Q: What does r²SCAN give for BaPb2Nb2O8 (R3m)?
A: The V/N is 17.0 Å³ per atom.

Q: What does PBEsol give for monoclinic CoPtAl6 (No. 8)?
A: The V/N is 15.0 Å³ per atom.

Task: estimate the r²SCAN result for MgZnHf2N4 (C2).
Answer: V/N 13.7 Å³ per atom

Task: estimate the SevenNet-0+D3(BJ) (machine-learned potential) result for monoclinic InGa2Al2P3Sb2 (No. 5).
Answer: V/N 24.2 Å³ per atom

Q: What does rVV10 give for monoclinic HfZrSe3Te (No. 12)?
A: The V/N is 27.7 Å³ per atom.

Q: What does MACE-MPA-0 (machine-learned potential) give for hexagonal Zr3FeCo2Ga3 (No. 189)?
A: The V/N is 15.6 Å³ per atom.

Task: estimate the PET-MAD-S 1.6 (machine-learned potential) result for Sr2IrPtSi2 (P-4m2).
Answer: V/N 25.7 Å³ per atom

Task: estimate the r²SCAN result for CaPbOPo (P4/nmm).
Answer: V/N 26.6 Å³ per atom

Task: estimate the PBEsol result for hexagonal CaPtP (No. 194).
Answer: V/N 19.6 Å³ per atom

Q: What does MACE-MPA-0 (machine-learned potential) give for Y3PdAg2 (P4/mmm)?
A: The V/N is 23.5 Å³ per atom.

Task: estimate the MACE-MPA-0 (machine-learned potential) result for triclinic TiAlBrCl5 (No. 1).
Answer: V/N 23.5 Å³ per atom

Task: estimate the MACE-MPA-0 (machine-learned potential) result for monoclinic LiGaSi2O6 (No. 15).
Answer: V/N 10.6 Å³ per atom
When it is measured, the volume is 10.13 Å³/atom (diffraction).

Q: What does MACE-MPA-0 (machine-learned potential) give for orthorhombic In4Al2B2Sb5As3 (No. 44)?
A: The V/N is 27.4 Å³ per atom.

Q: What does PBEsol give for trigonal LaYZn2In2 (No. 164)?
A: The V/N is 23.4 Å³ per atom.

Task: estimate the PBEsol result for monoclinic Pb3Sn2S2Te3 (No. 8).
Answer: V/N 29.2 Å³ per atom

Q: What does r2SCAN+D3(BJ) give for HgVO3 (P-1)?
A: The V/N is 14.2 Å³ per atom.

Q: What does HSE06 give for tetragonal MgScNO (No. 123)?
A: The V/N is 10.5 Å³ per atom.

Q: What does PET-OMAD-S (machine-learned potential) give for tetragonal Ti4CuGa5 (No. 83)?
A: The V/N is 14.8 Å³ per atom.

Task: estimate the PBEsol result for ZrNb2Co4Ge4 (Immm).
Answer: V/N 13.9 Å³ per atom

Task: estimate the r2SCAN+D3(BJ) result for rhombohedral Ga2PbBr6 (No. 146).
Answer: V/N 33.3 Å³ per atom

Q: What does r²SCAN give for monoclinic Sr2Y2Au2Se3S3 (No. 6)?
A: The V/N is 25.2 Å³ per atom.

Q: What does r²SCAN give for trigonal Mg2YAs2 (No. 164)?
A: The V/N is 22.2 Å³ per atom.

Task: estimate the PBEsol result for MgBePbGeP4 (I-4).
Answer: V/N 21.2 Å³ per atom

Q: What does r²SCAN give for Cs2LaRuO6 (I4/mmm)?
A: The V/N is 16.3 Å³ per atom.